Computed values

With PBE, we obtain for cubic perovskite PbTiO3 a θ_D from the mean sound velocity of 480.3 K. As measured, PbTiO3 (P4mm) has a Debye temperature of 337 K (polycrystal, calorimetric, specific heat). Calculations on SnSi3C2Ge2 (Cm) with PET-OMat-S (machine-learned potential) yield a θ_D from the mean sound velocity of 497.1 K. With r2SCAN, we obtain for wurtzite AlN (P63mc) a θ_D from the mean sound velocity of 963.5 K. When AlN (P63mc) is measured, the Debye temperature is 1150 K (298 K). With PBE+D3(BJ), we obtain for GaInAsSb (R3m) a θ_D from the mean sound velocity of 221.0 K. With PBEsol, we obtain for CoPb (Pm-3m) (on the lattice of CoSn) a θ_D from the mean sound velocity of 181.5 K. Calculations on Al2O3 (R-3) with rigid-ion Morse (force field) yield a θ_D from the mean sound velocity of 890.7 K. Experiment gives Al2O3 (phase not stated) a Debye temperature of 923 K (approximate). With PBEsol, we obtain for K3Br2I (P-6m2) a θ_D from the mean sound velocity of 147.6 K. Calculations on In4GaP5 (I-4m2) with PBE yield a θ_D from the mean sound velocity of 310.0 K and a m_h* (harmonic average over directions) of 0.114 m_e. With r2SCAN, we obtain for C7Si (P3m1) a θ_D from the mean sound velocity of 1755 K. With PET-OMat-S (machine-learned potential), we obtain for In2Al4NP5 (Cm) a θ_D from the mean sound velocity of 395.0 K. Calculations on CuPt-ordered InGaSb2 (R3m) with PBEsol (remark: doubtful: the k-mesh, or the interpolation on it, may be too coarse) yield a θ_D from the mean sound velocity of 212.4 K. With PBEsol, we obtain for Zn4SeTe3 (Pmm2) a θ_D from the mean sound velocity of 233.5 K. Calculations on SnSi2 (I-4m2) with PBE yield a θ_D from the mean sound velocity of 376.0 K. Calculations on hcp Al (P63/mmc) with LDA yield a θ_D from the mean sound velocity of 372.9 K. As measured, Al (fcc, Fm-3m) has a Debye temperature of 420 K (approximate). With PBE, we obtain for Ta2CS (R-3m) a θ_D from the mean sound velocity of 390.0 K. With MACE-MPA-0 (machine-learned potential), we obtain for PbMnTe2 (C2/m) a θ_D from the mean sound velocity of 174.0 K.